Simulation summary

derived from a Pourbaix diagram (r2SCAN, with tabulated energies of ions and oxides) predicts that HgMo3Te3 in P63/m has a highest energy above the Pourbaix hull per Mo atom at pH 0 for potentials from −0.2 to 0.2 V of 1.46 eV.
derived from a Pourbaix diagram (r2SCAN, with tabulated energies of ions and oxides) predicts that Mo3Se4 in P63/m has a highest energy above the Pourbaix hull per Mo atom at pH 0 for potentials from −0.2 to 0.2 V of 0.92 eV.